{"formula": "defect chalcopyrite CdGa2S4", "sg": "I-4", "xc": "DFT-LDA", "electron effective mass [m_e]": 0.20, "expt.": "electron mass = 0.19 m_e (single crystal, in the basal plane, 10 K, analysis of measured exciton spectra)"}
{"formula": "cubic diamond (C)", "case": "ε_[001] = +1.6%, uniaxial", "xc": "GLLB-SC", "electron effective mass [m_e]": 0.39, "expt.": "unstrained C (diamond, Fd-3m): electron mass = 0.386 m_e (single crystal, conductivity, time-resolved cyclotron resonance)"}
{"formula": "rhombohedral ScYAl2N4", "sg": "R3m", "xc": "DFT (PBEsol)", "remark": "doubtful: the gap is so narrow that the bands may be inverted", "electron effective mass [m_e]": 0.30}
{"formula": "GeSiC2", "sg": "P-6m2", "case": "-1% uniaxial strain along [1-100]", "xc": "PBE+D3", "electron effective mass [m_e]": 0.50}
{"formula": "rhombohedral RbO3Cl", "sg": "R3m", "xc": "MS2", "electron effective mass [m_e]": 1.16}
{"formula": "tetragonal ordered AlP0.5As0.5", "sg": "P-4m2", "xc": "PBE+D3(BJ)", "electron effective mass [m_e]": 0.29}
{"formula": "nitratine (NaNO3)", "sg": "R-3c", "xc": "DFT-LDA", "electron effective mass [m_e]": 2.42}
{"formula": "zinc-blende CdSe", "case": "biaxially strained by +2.4% in the (111) plane", "xc": "DFT-LDA", "electron effective mass [m_e]": 0.05, "expt.": "CdSe (F-43m): electron mass = 0.119 m_e (film, doped, 10.5 nm, 4.2 K, cyclotron resonance)"}
{"formula": "trigonal ZnSiN2", "sg": "P3m1", "xc": "DFT-LDA", "electron effective mass [m_e]": 0.25}
{"formula": "antifluorite Li2Te", "sg": "Fm-3m", "xc": "GLLB-SC", "electron effective mass [m_e]": 0.36}
{"formula": "rhombohedral GaAlO3", "sg": "R3m", "case": "biaxially strained by -0.5% in the (0001) plane", "xc": "r2SCAN+D3(BJ)", "electron effective mass [m_e]": 0.34}
{"formula": "calcite CaCO3", "case": "at a pressure of 10 GPa", "xc": "r2SCAN+rVV10", "remark": "doubtful", "electron effective mass [m_e]": 1.76}
{"formula": "trigonal InAl2P2As", "sg": "P3m1", "xc": "DFT (PBEsol)", "electron effective mass [m_e]": 0.34}
{"formula": "trigonal ordered Sc0.5In0.5N", "sg": "P3m1", "xc": "MS2", "electron effective mass [m_e]": 0.19}
{"formula": "cubic BAs", "sg": "F-43m", "case": "+3% biaxial strain in the (001) plane, other dimensions held", "xc": "DFT (PBEsol)", "electron effective mass [m_e]": 0.30}
{"formula": "zinc-blende AlP", "case": "biaxially strained by -1.5% in the (001) plane", "xc": "LDA (VWN)", "electron effective mass [m_e]": 0.32}